bcc Fe (space group Im-3m)
functional: DFT (r2SCAN)
mean atomic volume: 11.8 Å^3/atom
observed: volume 11.64 Å³/atom (10 K, diffraction)

CuAl2S4 (space group Fd-3m)
functional: DFT (r2SCAN)
mean atomic volume: 17.3 Å^3/atom

CsTiVF6 (space group Imma)
functional: r2SCANh
mean atomic volume: 16.3 Å^3/atom

Bi3In5O12 (space group Ia-3d)
functional: DFT (r2SCAN)
mean atomic volume: 14.5 Å^3/atom

La7Ni3 (space group P63mc)
functional: DFT (r2SCAN)
mean atomic volume: 28.4 Å^3/atom
observed: volume 28.83 Å³/atom (diffraction)

Ti3VC2Sb2 (space group P3m1)
functional: DFT (r2SCAN)
mean atomic volume: 14.5 Å^3/atom

Nb2Mn3Ni (space group P63/mmc)
functional: DFT (r2SCAN)
mean atomic volume: 14.2 Å^3/atom

LaPd2Ga3 (space group P6/mmm)
functional: DFT (r2SCAN)
mean atomic volume: 18.3 Å^3/atom
observed: volume 18.29 Å³/atom (diffraction)

telluronevskite (Bi3TeSe2) (space group P-3m1)
functional: r2SCAN+rVV10
mean atomic volume: 31.6 Å^3/atom

BaInSn (space group P3m1)
functional: DFT (r2SCAN)
mean atomic volume: 35.6 Å^3/atom

CaAl2O4 (space group Fd-3m)
functional: DFT (r2SCAN)
mean atomic volume: 10.8 Å^3/atom
observed: CaAl2O4 (P21/c): volume 12.76 Å³/atom (diffraction)

BaZnO2 (space group P3121)
functional: hybrid DFT (HSE06)
mean atomic volume: 16.8 Å^3/atom
observed: volume 17.00 Å³/atom (diffraction)

MgW3O9 (space group P-3m1)
functional: DFT (r2SCAN)
mean atomic volume: 12.9 Å^3/atom

Sr3PuO6 (space group R-3)
functional: DFT (r2SCAN)
mean atomic volume: 17.3 Å^3/atom

Ag2ZnGeTe4 (space group I-4)
functional: hybrid DFT (HSE06)
mean atomic volume: 30.8 Å^3/atom

SrYCuTe3 (space group Cmcm)
functional: r2SCAN+rVV10
mean atomic volume: 29.4 Å^3/atom

Bi3Sb (space group R3m)
functional: vdW-DF-cx
mean atomic volume: 33.6 Å^3/atom

Ag3FeV2O8 (space group C2/c)
functional: hybrid DFT (HSE06)
mean atomic volume: 13.1 Å^3/atom
observed: volume 12.84 Å³/atom (293 K, diffraction)

Ca2IrO3 (space group Immm)
functional: DFT (r2SCAN)
mean atomic volume: 13.1 Å^3/atom

Y2GeSe (space group R-3m)
functional: DFT (r2SCAN)
mean atomic volume: 25.1 Å^3/atom

Zr3Pd4Ge4 (space group Immm)
functional: DFT (PBEsol)
mean atomic volume: 16.7 Å^3/atom

NaIn (space group Fd-3m)
functional: DFT (r2SCAN)
mean atomic volume: 24.5 Å^3/atom
observed: volume 24.63 Å³/atom (diffraction)

Sr2AsBr (space group R-3m)
functional: r2SCAN+rVV10
mean atomic volume: 32.5 Å^3/atom

Ga2SiS (space group I-42d)
functional: r2SCAN+rVV10
mean atomic volume: 21.3 Å^3/atom

Sr3Ag2O6 (space group I4/mmm)
functional: hybrid DFT (HSE06)
mean atomic volume: 15.1 Å^3/atom

HfZr3BN3 (space group Pm-3m)
functional: DFT (r2SCAN)
mean atomic volume: 12.5 Å^3/atom

Sr3Mg7Ga4 (space group Immm)
functional: DFT (r2SCAN)
mean atomic volume: 25.3 Å^3/atom

bowieite (Rh2S3), non-spin-polarized
functional: DFT (r2SCAN)
mean atomic volume: 15.8 Å^3/atom
observed: Rh2S3 (Pbcn): volume 15.54 Å³/atom (diffraction)

GeTe2 (space group P-3m1)
functional: r2SCAN+D4
mean atomic volume: 27.2 Å^3/atom

Cu2VO5 (space group P21/c)
functional: r2SCAN+U
mean atomic volume: 12.8 Å^3/atom

Pd6AgHg5 (space group P2/m)
functional: DFT (r2SCAN)
mean atomic volume: 17.2 Å^3/atom

Hf2ZrPb (space group Cmcm)
functional: DFT (r2SCAN)
mean atomic volume: 23.4 Å^3/atom